WC run on Ni-Cu-Sn compound Ni3CuSn2 (P6/mmm, no. 191) finished: mean density of states in a window of roughly ±0.2 eV centred on EF = 0.525 states/eV per atom
WC run on RhCu2 (Immm) finished: mean density of states in a window of roughly ±0.2 eV centred on EF = 1.042 states/eV per atom, ⟨vF⟩ = 3.115 10⁵ m/s, intraband plasma frequency ωp (isotropic average) = 5.612 eV, ρ0λ averaged over transport directions = 7.318 10⁻¹⁶ Ω m²
DFT (LDA) run on CaZnAsN (P4/nmm, no. 129) finished: mean density of states in a window of roughly ±0.2 eV centred on EF = 0.242 states/eV per atom
DFT (LDA) run on silver indium selenide AgInSe2 (R-3m, no. 166) finished: mean density of states in a window of roughly ±0.2 eV centred on EF = 0.362 states/eV per atom, ⟨vF⟩ = 4.238 10⁵ m/s
DFT-r2SCAN run on Zr6MoW3 (Amm2) finished: mean density of states in a window of roughly ±0.2 eV centred on EF = 1.373 states/eV per atom
DFT-PBEsol run on Hf-Ti-Au compound HfTi2Au (P4/mmm, no. 123), in the HfZr2Au lattice finished: mean density of states in a window of roughly ±0.2 eV centred on EF = 1.198 states/eV per atom, ⟨vF⟩ = 1.938 10⁵ m/s
AM05 run on SrPtGa3 (I4mm) finished: mean density of states in a window of roughly ±0.2 eV centred on EF = 0.412 states/eV per atom
WC run on Sr-La-Ag-Ga compound SrLaAg2Ga2 (P-3m1, no. 164), uniaxial strain ε = +1.2% along [11-20] finished: mean density of states in a window of roughly ±0.2 eV centred on EF = 0.931 states/eV per atom
DFT-r2SCAN run on V-Ag-Ga compound VAgGa2 (P4/mmm, no. 123) finished: mean density of states in a window of roughly ±0.2 eV centred on EF = 0.422 states/eV per atom, intraband plasma frequency ωp (isotropic average) = 3.996 eV, intraband plasma frequency ωp (E ∥ ab) = 4.048 eV, Drude plasma energy ħω_p along the c axis = 3.890 eV, ρ0λ averaged over transport directions = 15.92 10⁻¹⁶ Ω m², in-plane ρλ product = 15.23 10⁻¹⁶ Ω m²
r2SCAN+SOC run on Nb-Pd compound NbPd2 (Immm, no. 71), 6 GPa finished: mean density of states in a window of roughly ±0.2 eV centred on EF = 0.572 states/eV per atom, ⟨vF⟩ = 5.869 10⁵ m/s
DFT (LDA) run on PbCdSnTe3 (Imm2) finished: mean density of states in a window of roughly ±0.2 eV centred on EF = 0.201 states/eV per atom
HSE03 run on ordered W0.5Mo0.5Pt (P4/mmm, no. 123), in the WMoRh2 lattice finished: mean density of states in a window of roughly ±0.2 eV centred on EF = 0.694 states/eV per atom
HISS+SOC run on TiPtGe (P-6m2) finished: mean density of states in a window of roughly ±0.2 eV centred on EF = 0.206 states/eV per atom, ⟨vF⟩ = 3.210 10⁵ m/s
WC run on barium zinc bismuth phosphide Ba2Zn4Bi3P (C222, no. 21) (remark: doubtful) finished: mean density of states in a window of roughly ±0.2 eV centred on EF = 0.252 states/eV per atom
DFT (LDA) run on IrPt2Al2 (P-3m1), at 5 GPa finished: mean density of states in a window of roughly ±0.2 eV centred on EF = 0.236 states/eV per atom
DFT-r2SCAN run on Rh-Cu compound RhCu (R-3m, no. 166) finished: mean density of states in a window of roughly ±0.2 eV centred on EF = 1.284 states/eV per atom, ⟨vF⟩ = 3.653 10⁵ m/s, intraband plasma frequency ωp (isotropic average) = 7.195 eV, intraband plasma frequency ωp (E ∥ ab) = 7.689 eV, Drude plasma energy ħω_p along the c axis = 6.088 eV, ρ0λ averaged over transport directions = 5.032 10⁻¹⁶ Ω m²
DFT (LDA) run on manganese nickel oxide MnNiO2 (Cmmm, no. 65), 12 GPa finished: mean density of states in a window of roughly ±0.2 eV centred on EF = 0.715 states/eV per atom, spin polarization ratio near the Fermi energy = 13.78 %, maximum site-projected spin moment = 3.688 Bohr magnetons
DFT-r2SCAN run on Cd-Sn compound Cd7Sn (Fm-3m, no. 225), in the Ag7Sn lattice finished: mean density of states in a window of roughly ±0.2 eV centred on EF = 0.291 states/eV per atom
OFR2 run on AgNi2VS4 (P-42m), +2.4% uniaxial strain along [110], other dimensions held finished: mean density of states in a window of roughly ±0.2 eV centred on EF = 0.616 states/eV per atom, spin polarization ratio near the Fermi energy = -79.47 %, maximum site-projected spin moment = 0.653 Bohr magnetons
DFT-PBEsol run on lutetium copper silicide LuCuSi (P6_3mc, no. 186), +1% (0001) biaxial strain finished: mean density of states in a window of roughly ±0.2 eV centred on EF = 0.181 states/eV per atom, E_strain = 2.265 meV per atom, mean in-plane normal stress in the tension-positive convention = 2.158 GPa
DFT (LDA) run on SnPb2CGe2 (I-4m2, no. 119) finished: mean density of states in a window of roughly ±0.2 eV centred on EF = 0.268 states/eV per atom
DFT-HSE06 run on 4H-Ag (P6_3/mmc, no. 194), +2% (0001) biaxial strain finished: mean density of states in a window of roughly ±0.2 eV centred on EF = 0.246 states/eV per atom, ⟨vF⟩ = 14.65 10⁵ m/s, mean in-plane normal stress in the tension-positive convention = 2.912 GPa
AM05 run on niobium vanadium carbide NbVC (Cmmm, no. 65) finished: mean density of states in a window of roughly ±0.2 eV centred on EF = 0.637 states/eV per atom
LDA (VWN) run on Mo (Im-3m), -1% uniaxial strain along [110] finished: mean density of states in a window of roughly ±0.2 eV centred on EF = 0.632 states/eV per atom, ⟨vF⟩ = 7.893 10⁵ m/s, intraband plasma frequency ωp (isotropic average) = 8.715 eV, ρ0λ averaged over transport directions = 5.947 10⁻¹⁶ Ω m²; vs experiment: Mo (Im-3m): product of resistivity and mean free path 6.2 10⁻¹⁶ Ω m² (film, 295 K, by Fuchs' model, Fuchs-Sondheimer fit of resistivity against thickness); unstrained Mo (Im-3m): plasma energy 7.2 eV (295 K, Drude fit)